Calculated properties

- ScInO3 in Pm-3m, no. 221: PBEsol lattice parameter along the a axis 4.011 angstrom, mass per unit volume 5.346 g/cc, mean nearest-neighbour distance 2.172 angstrom
- PX-phase PbTiO3, +1.2% biaxial strain in the (001) plane: r2SCAN lattice parameter along the a axis 12.62 angstrom, lattice parameter c 3.767 angstrom, mass per unit volume 6.712 g/cc, mean nearest-neighbour distance 1.919 angstrom, shortest center-to-vertex distance in the Ti coordination polyhedron 1.777 angstrom, largest Ti–ligand distance in the first coordination shell 1.950 angstrom; vs expt.: unstrained PbTiO3 (P4mm): density = 7.9 g/cm³ (single crystal); unstrained PbTiO3 (I4/m): a = 12.385, c = 3.82 Å (293 K, diffraction)
- WTiO4 in Cmmm, +1% biaxial strain in the (010) plane: PBEsol lattice parameter along the a axis 6.697 angstrom, lattice constant b 6.830 angstrom, lattice parameter c 2.869 angstrom, mass per unit volume 7.484 g/cc, mean nearest-neighbour distance 1.983 angstrom, shortest center-to-vertex distance in the O coordination polyhedron 1.974 angstrom
- WSiC2 in P63mc, -1.5% uniaxial strain along [0001]: PBE lattice parameter along the a axis 3.118 angstrom, lattice parameter c 11.12 angstrom, mass per unit volume 8.373 g/cc, mean nearest-neighbour distance 1.936 angstrom, shortest center-to-vertex distance in the Si coordination polyhedron 1.883 angstrom, largest Si–ligand distance in the first coordination shell 1.940 angstrom
- HfZrCSe in R3m, no. 160, -1.2% biaxial strain in the (0001) plane: PBEsol lattice parameter along the a axis 3.393 angstrom, lattice parameter c 18.86 angstrom, mass per unit volume 9.555 g/cc, mean nearest-neighbour distance 2.398 angstrom, shortest center-to-vertex distance in the Se coordination polyhedron 2.755 angstrom, largest Se–ligand distance in the first coordination shell 2.795 angstrom
- AgFeO2 in R-3m, no. 166, +3% uniaxial strain along [1-100]: PBEsol lattice parameter along the a axis 2.875 angstrom, lattice parameter c 18.69 angstrom, mass per unit volume 7.449 g/cc, mean nearest-neighbour distance 1.965 angstrom, shortest center-to-vertex distance in the Ag coordination polyhedron 2.131 angstrom, largest Ag–ligand distance in the first coordination shell 2.131 angstrom; vs expt.: unstrained AgFeO2 (delafossite, R-3m): a = 3.039, c = 18.59 Å (powder, Guinier camera XRD), density = 6.39 g/cm³ (single crystal, Berman balance in toluene)
- Fe3Co4Ni5 in P2/m, no. 10: PBEsol lattice parameter along the a axis 4.934 angstrom, lattice constant b 3.466 angstrom, lattice parameter c 7.771 angstrom, mass per unit volume 9.135 g/cc, mean nearest-neighbour distance 2.446 angstrom, β (conventional cell) 107.6 °
- Sn2GeSeTe2 in P3m1, no. 156: r2SCAN lattice parameter along the a axis 4.301 angstrom, lattice parameter c 11.10 angstrom, mass per unit volume 6.015 g/cc, mean nearest-neighbour distance 2.909 angstrom
- ordered Ta0.5Nb0.5VO5 in Amm2, no. 38, +3% biaxial strain in the (001) plane: PBE lattice parameter along the a axis 7.173 angstrom, lattice constant b 7.200 angstrom, lattice parameter c 8.993 angstrom, mass per unit volume 3.831 g/cc, mean nearest-neighbour distance 1.780 angstrom, shortest center-to-vertex distance in the O coordination polyhedron 1.715 angstrom
- Pb2TiSnO6 in P4/mmm, no. 123, at 4 GPa: PBEsol lattice parameter along the a axis 5.605 angstrom, lattice parameter c 3.985 angstrom, mass per unit volume 8.978 g/cc, mean nearest-neighbour distance 2.124 angstrom, shortest center-to-vertex distance in the O coordination polyhedron 1.931 angstrom, largest O–ligand distance in the first coordination shell 2.033 angstrom
- NiZnSb in F-43m, no. 216, +0.5% uniaxial strain along [111]: PBEsol lattice parameter along the a axis 5.851 angstrom, mass per unit volume 8.152 g/cc, mean nearest-neighbour distance 2.532 angstrom, shortest center-to-vertex distance in the Ni coordination polyhedron 2.532 angstrom, largest Ni–ligand distance in the first coordination shell 2.539 angstrom, mean transverse strain ε_trans -0.168 %
- Sc5AlN6 in C2/m, -1% uniaxial strain along [100]: PBE lattice parameter along the a axis 16.15 angstrom, lattice constant b 3.147 angstrom, lattice parameter c 5.467 angstrom, mass per unit volume 4.244 g/cc, mean nearest-neighbour distance 2.195 angstrom, shortest center-to-vertex distance in the N coordination polyhedron 2.140 angstrom
- HfTiSe2Te2, sheet, +1% uniaxial strain along a shortest lattice vector: PBE lattice parameter along the a axis 3.801 angstrom, lattice constant b 6.507 angstrom, mean nearest-neighbour distance 2.671 angstrom, thickness excluding van der Waals radii 3.338 angstrom, shortest center-to-vertex distance in the Hf coordination polyhedron 2.627 angstrom, largest Hf–ligand distance in the first coordination shell 2.907 angstrom
- ScB2As3 in Cmc2_1, no. 36, at 16 GPa: r2SCAN lattice parameter along the a axis 3.253 angstrom, lattice constant b 20.51 angstrom, lattice parameter c 5.306 angstrom, mass per unit volume 5.465 g/cc, mean nearest-neighbour distance 2.094 angstrom, average nearest-neighbor distance at the 4-coordinate Sc site 2.607 angstrom
- CuO in P42/mmc: PBE lattice parameter along the a axis 2.949 angstrom, lattice parameter c 5.151 angstrom, mass per unit volume 5.898 g/cc, mean nearest-neighbour distance 1.958 angstrom, shortest center-to-vertex distance in the O coordination polyhedron 1.958 angstrom, largest O–ligand distance in the first coordination shell 1.958 angstrom; vs expt.: CuO (tenorite, C2/c): density = 6450 kg/m³
- TiTaNb2N4 in P3m1, +1.5% biaxial strain in the (0001) plane: r2SCAN lattice parameter along the a axis 3.002 angstrom, lattice parameter c 10.87 angstrom, mass per unit volume 9.217 g/cc, mean nearest-neighbour distance 2.192 angstrom, shortest center-to-vertex distance in the N coordination polyhedron 2.168 angstrom, largest N–ligand distance in the first coordination shell 2.230 angstrom